Crystal & Space group & System & Theory & Remark & Result & measured \\
\hline
AlNiRhRu & F-43m, no. 216 & - & DFT-PBEsol & - & shear sound speed (polycrystalline) 3.109 km s⁻¹; Debye temperature from elastic constants 445.3 K & - \\
La$_2$O$_3$ & R-3c, no. 167 & - & PBE+D3(BJ) & doubtful: it includes the strain energy of another functional's geometry & energy relative to the Ia-3 phase 46.80 meV atom⁻¹ & - \\
MgZnO2 & P3m1 & P3m1 order with 50% unlike pairs & rigid-ion Morse (force field) & - & energy measured from that of the P3m1 ordering with an unlike-pair fraction of 25% -0.233 meV atom⁻¹ & - \\
AlN$_3$Ti$_4$ & P6$_3$/mmc, no. 194 & - & DFT-PBEsol & doubtful: it includes the strain energy of another functional's geometry & formation energy per atom -1.85 eV/atom & - \\
CuPt-ordered AsIn$_2$P & R3m, no. 160 & -1% strain applied along the [0001] axis & PET-OMAD-S (machine-learned potential) & without LO-TO splitting & top zone-centre optical mode 309 1/cm & - \\
AlGaO$_3$ & R3c, no. 161 & -1% (0001) biaxial strain & PET-MAD-S 1.6 (machine-learned potential) & - & V/N 8.9 Å³/atom & - \\
Mo3WS8 & Imm2 & +1% biaxial strain in the (010) plane & DFT (LDA) & doubtful & CBM effective mass 0.58 m_e & - \\
AlGaSb$_2$ & P3m1, no. 156 & - & DFT-PBE & - & density 4.687 g/cm³; average distance from each atom to its closest neighbor 2.691 Å; unit-cell parameter a 4.389 Å; cell length c 7.227 Å; mean distance between the antimony site and the 4 closest atoms 2.695 Å & - \\
InN$_3$Sc$_2$ & I4/mmm, no. 139 & - & DFT-PBE & - & V/N 12.1 Å³/atom & - \\
C$_4$Cs$_4$PdPt & P-3m1, no. 164 & - & PET-OMat-S (machine-learned potential) & - & frequency of the lowest Γ-point optical mode (negative values denote imaginary frequencies) 21.14 1/cm & - \\
TaVSe5 & I4mm & - & PET-OMAD-S (machine-learned potential) & - & V/N 35.9 Å³/atom & - \\
MgZn4O5 & I-4m2 & - & DFT-PBEsol & - & CBM effective mass 0.18 m_e & - \\
CrTiMoN3 & P3m1 & - & DFT (LDA) & - & D(E) averaged from about 0.2 eV below to about 0.2 eV above E$_F$ 0.495 states/eV per atom; near-E$_F$ spin polarization -12.81 %; maximum local spin moment 2.219 Bohr magnetons & - \\
HfO$_4$W & P4/mmm, no. 123 & - & DFT-PBE & - & D(E) averaged from about 0.2 eV below to about 0.2 eV above E$_F$ 0.780 states/eV per atom & - \\
tetragonal BiBrO & P4/nmm, no. 129 & - & r2SCAN+D3(BJ) & - & frequency of the lowest Γ-point optical mode (negative values denote imaginary frequencies) 60.78 1/cm & - \\
KMgSb & P4/nmm, no. 129 & constrained to the KMgBi lattice & GW (G0W0 from PBE) & - & calculated electronic band gap 1.60 eV & - \\
Ta2Mo2Ge3Si5 & Amm2 & - & LDA (VWN) & - & D(E) averaged from about 0.4 eV below to about 0.4 eV above E$_F$ 0.286 states/eV per atom & - \\
GeI$_2$ & - & two-dimensional (2D) nanosheet & DFT-PBE & - & average distance from each atom to its closest neighbor 3.034 Å; vertical height h between the lowest and highest atoms 3.488 Å; unit-cell parameter a 4.300 Å; mean distance between the germanium site and the 6 closest atoms 3.034 Å & - \\
Br$_6$SiZn & - & two-dimensional (2D) nanosheet & DFT-PBEsol & - & calculated minimum direct band gap 2.422 eV & - \\
MgCd3Zn2S6 & P3m1 & +2% biaxial strain in the (0001) plane & PET-OMat-S+D3(BJ) (machine-learned potential) & - & strain energy per atom 5.756 meV atom⁻¹; mean biaxial stress (tension positive) 2.000 GPa & - \\
CdGeO$_4$Zn & Imma, no. 74 & - & HSE06@PBE & - & calculated minimum direct band gap 2.521 eV & - \\
AgRhRu$_2$ & P3m1, no. 156 & - & SCAN & - & formation energy per atom 0.16 eV/atom & - \\
GaIn$_3$SSe$_3$ & - & two-dimensional (2D) nanosheet, +0.75% equibiaxial in-plane strain & HSE06@PBE & - & electron affinity χ 4.11 eV & - \\
ClCs$_2$F & R-3m, no. 166 & - & r2SCAN+D3(BJ) & - & calculated minimum direct band gap 5.553 eV & - \\
α-quartz SiO2 & P3221 & - & DFT-r2SCAN & - & V/N 12.7 Å³/atom & volume 12.55 Å³/atom (diffraction) \\
Ni$_3$Sn$_4$ & C2/m, no. 12 & - & DFT (LDA) & - & D(E) averaged from about 0.2 eV below to about 0.2 eV above E$_F$ 0.453 states/eV per atom & - \\
Ga2AlAs3 & I-4m2 & - & DFT-PBE & - & V/N 23.9 Å³/atom & - \\
Cr$_2$Hf$_2$N$_5$Zr & R3m, no. 160 & +1.5% biaxial strain in (0001), no Poisson relaxation & MACE-MPA-0 (machine-learned potential) & - & strain energy per atom 7.827 meV atom⁻¹; mean biaxial stress (tension positive) 7.605 GPa & - \\
white tin (Sn) & - & -2.4% strain applied along the [110] axis & DFT-PBE & - & unit-cell parameter a 5.890 Å; cell length c 3.244 Å; density 7.011 g/cm³; average distance from each atom to its closest neighbor 3.055 Å; shortest Sn–neighbor distance in the first coordination shell 3.055 Å; d$_{max}$ from Sn to its first coordination shell 3.244 Å & unstrained Sn (body-centred tetragonal, I41/amd): a = 5.832, c = 3.181 Å (298 K); unstrained Sn (white tin, I41/amd): density 7.28 g/cm³ (293 K) \\
O$_3$Sc$_2$ & R-3c, no. 167 & -2% strain applied along the [0001] axis & DFT-PBEsol & - & frequency of the lowest Γ-point optical mode (negative values denote imaginary frequencies) 212.0 1/cm; mean clamped-ion dielectric constant 4.845; zero-frequency electronic refractive index (directional average) 2.201; birefringence (n$_e$ − n$_o$) -0.099 & unstrained O3Sc2 (Ia-3): electronic permittivity 3.96 (square of refractive index), refractive index 1.91 \\
Ga$_5$InP$_6$ & P3m1, no. 156 & - & PET-OMat-S (machine-learned potential) & - & incompressibility 72 GPa & - \\
wurtzite CdSe & - & Cmc21 symmetry before relaxation & DFT (LDA) & - & V/N 26.9 Å³/atom & volume 28.05 Å³/atom (diffraction) \\